Formula  Symmetry  Theory  Average volume per atom [A^3/atom]  measured
ScCo2Si2  I4/mmm  r²SCAN  13.4  -
NaCl·2H2O  P21/c  r2SCAN+rVV10  11.4  volume = 11.84 Å³/atom (150 K, diffraction)